Simulation summary

SnVSSe₃ (P3m1) was studied in TPSS, where its calculated bandgap energy equals 0.00 eV.
Within GGA-PBEsol, LuAl₃O₆ (lutetium aluminum oxide) (R3) is found to have an effective mass of electrons of 0.39 m0.
Sc3AlO6 (R3) was studied in PW91 (remark: doubtful), where its mh* (harmonic average over directions) equals 1.392 m0.
Within GLLB-SC, Ca₂TiSnO₆ (calcium titanium tin oxide) (P4/mmm) (at 6 GPa) (remark: doubtful) is found to have a mh* (harmonic average over directions) of 1.432 m0.
ordered Si₀.₅Ge₀.₅ (P6̄m2) (+0.8% biaxial strain in the (10-10) plane) was studied in LDA, where its wavenumber of the lowest-lying optical phonon at the Brillouin zone centre (negative if imaginary) equals 55.39 cm⁻¹.
Within GGA-PBEsol, gray tin (tin) is found to have a mean atomic volume of 35.0 Å³ per atom. In the lab, it shows a volume of 34.19 Å³/atom (diffraction).
Ga₅AlN₆ (gallium aluminum nitride) (Cm) was studied in PBE+D3(BJ), where its mh* (harmonic average over directions) equals 0.441 m0.
Pb₂KO₆I (Fm3̄m) was studied in GGA-PBE, where its effective mass of electrons equals 0.40 m0.
Within r2SCAN+D3(BJ), WReMoNbS₈ (Pmm2) (-2% biaxial strain in the (010) plane) is found to have a mean atomic volume of 17.3 Å³ per atom.
Within HSE, rock-salt YbSe (Fm-3m) (+3% biaxial strain in the (001) plane, other dimensions held) (remark: 4f levels left out) is found to have a calculated bandgap energy of 2.78 eV. As measured, unstrained YbSe (Fm-3m) has a band gap of 1.35 eV (lower end of a quoted experimental range).
Within GFN1-xTB (tight binding), MoNbSe₂S₂ (P3m1) (-1% uniaxial strain along [1-100]) is found to have a density of states within about 0.2 eV of the Fermi energy of 0.772 states/eV per atom, a strain energy Es of 0.526 meV atom⁻¹ and a stress along the uniaxial loading direction (positive for tension) of -1.094 GPa.
Al4P3As (R3m) was studied in GGA-PBE, where its static dielectric constant ε0 equals 10.7.
Within HSEsol, VS₂ (vanadium disulfide) (P3̄m1) (on the lattice of SnS2) is found to have a largest local magnetic moment (spin contribution) of 1.169 μB.
Within PET-MAD-S 1.6 (machine-learned potential), CsAsI₄ (Cmmm) is found to have a mean atomic volume of 50.4 Å³ per atom.
Within AM05, MnFeCo2Ni4 (Pmm2) is found to have a net spin moment of 1.27 μB per atom.
Within SCAN, Cd3ZnS4 (Cm) is found to have a calculated bandgap energy of 1.63 eV.
Within PBE+U, Na₂MnV₂O₇ (sodium manganese vanadium oxide) (P4̄2₁m) is found to have a length of lattice vector a of 8.530 Å and a unit-cell edge length c of 5.269 Å.
Within optB88-vdW, ordered Sc₀.₅Al₀.₅N (R3̄m) (+3% uniaxial strain along [11-20], other dimensions held) (remark: doubtful) is found to have an effective mass of electrons of 0.40 m0.
Ba₂NbTiO₆ (barium niobium titanium oxide) (P4/mmm) (-1% biaxial strain in the (110) plane) was studied in GGA-PBEsol, where its ε⊥ (normal to the (110) plane) equals 0.691 %.
Within AM05, MgLaYO₄ (magnesium lanthanum yttrium oxide) (I4mm) is found to have an effective mass of electrons of 0.53 m0.
Within SevenNet-l3i5 (machine-learned potential), InAuSb₂ (indium gold antimonide) (P3m1) (remark: doubtful: it relaxed to a cell whose proportions differ from the given one's by over 8%; without LO-TO splitting) is found to have a highest Γ-point phonon frequency of 161 cm⁻¹.
the Mn-Au-Zn compound Mn₃AuZn₂ (P3̄m1) was studied in GGA-PBEsol, where its calculated bandgap energy equals 0.00 eV.
MgCoO₂ (magnesium cobalt oxide) (P3m1) was studied in r²SCAN (remark: not the ground state; doubtful: it includes the strain energy of another functional's geometry), where its enthalpy of formation equals -2.02 eV atom⁻¹.
Within revPBE, FeCoPd2 (Pmmm) is found to have a net spin moment of 1.39 μB per atom.